According to r2SCAN+D3(BJ), In5P3As2 in R3m has a formation energy of -0.36 eV per atom.
At the PET-OMat-S (machine-learned potential) level, tetragonal ordered Ba0.5Ca0.5HfO3 in P4/mmm (remark: without LO-TO splitting) shows a highest zone-center phonon of 806 cm⁻¹.
At the PBEsol level, cubic AlCNi3 in Pm-3m (-1.5% (001) biaxial strain) shows a density of states within about 0.2 eV of the Fermi level of 0.398 states/eV per atom, an energy relative to the unstrained cell of 7.100 meV/atom and a mean in-plane stress, positive in tension of -7.551 GPa.
At the LDA level, hexagonal TaN in P6_3mc shows a volume of 12.5 Å³ per atom. In the lab, TaN (P6/mmm) shows a volume of 11.31 Å³/atom (diffraction).
According to PBE, YAu in Pm-3m (on the lattice of YCu) has a mean distance to the nearest neighbour of 3.007 Å and a mean distance from the Au site to its 8 nearest neighbours of 3.007 Å.
At the PBEsol level, rhombohedral MgHgCu3S5 in R3m shows a density of states within about 0.2 eV of the Fermi level of 0.580 states/eV per atom.
According to rVV10, PbZnS2 in P-6m2 has a formation energy of -0.53 eV per atom.
At the PBE+D3(BJ) level, NaCl-type NaH (+2% (001) biaxial strain, out-of-plane dimension fixed) (remark: doubtful; without LO-TO splitting) shows a highest zone-center phonon of 625 cm⁻¹. As measured, unstrained NaH (Fm-3m) has a highest zone-centre phonon of 500.3 cm⁻¹ (powder, zone-centre TO phonon).
At the r2SCAN level, monoclinic InGaAlSb3 in Cm shows a computed band gap of 0.67 eV.
At the PBEsol+D3 level, KAg2PS4 in I-42m (at 2 GPa) shows a volume of 20.3 Å³ per atom. When KAg2PS4 (I-42m) at ambient pressure is measured, the volume is 22.56 Å³/atom (diffraction).
According to rigid-ion Morse (force field), cubic SrTiO3 in Pm-3m (+0.75% shear strain between [110] and [001]) has an energy relative to the unstrained cell of 0.267 meV/atom and a shear stress of 0.944 GPa.
According to PBE, trigonal La2LuAl3O9 in P-3m1 has an electron effective mass of 0.55 electron masses.
According to PW91, tetragonal PbZrO3 in P4mm (+2% (001) biaxial strain, out-of-plane dimension fixed) has a computed smallest direct gap of 2.628 eV.
At the B3PW91 level, hexagonal PbTe in P6_3/mmc (remark: doubtful: the step to a band edge, which was taken from another method's bands, may not hold here) shows a computed band gap of 0.87 eV. Measurements on PbTe (face-centred cubic) find a band gap of 0.29 eV.
According to PBE+D3(BJ), trigonal Zn2NCl in P3m1 has a lowest optical phonon at the zone centre (negative if imaginary) of 69.86 cm⁻¹.
At the r2SCAN level, cubic Ru3Ge in Pm-3m (remark: doubtful: it includes the strain energy of another functional's geometry) shows a formation energy of 0.26 eV per atom.
At the rev-vdW-DF2 level, monoclinic PdBrCl in Cc (+2% strain applied along the [100] axis) shows a longest distance from Pd to its first shell of neighbours of 2.443 Å and a mean transverse strain of -0.385 %.
At the PBEsol level, antifluorite Li2Te (-3% strain applied along the [001] axis) shows an energy relative to the unstrained cell of 2.485 meV/atom and a uniaxial stress, positive in tension of -1.171 GPa.
At the HSE06 level, Be4TeO7 in F-43m shows a computed smallest direct gap of 2.905 eV.
At the MACE-MPA-0 (machine-learned potential) level, In2GaAl3N6 in Cm (remark: without LO-TO splitting) shows a highest zone-center phonon of 746 cm⁻¹.
At the GW (G0W0@PBEsol) level, 2H-GaS shows a computed band gap of 2.36 eV. Experimentally, GaS (P63/mmc) has a band gap of 2.5 eV.
According to PBEsol, wurtzite MgTe in P63mc has a volume of 33.4 Å³ per atom. When MgTe (P63mc) is measured, the volume is 32.42 Å³/atom (diffraction).
According to PBE, monoclinic Li3CuB4C4 in P2/m has a volume of 8.1 Å³ per atom.
At the PBEsol level, L12 Co3Al shows a volume of 11.0 Å³ per atom.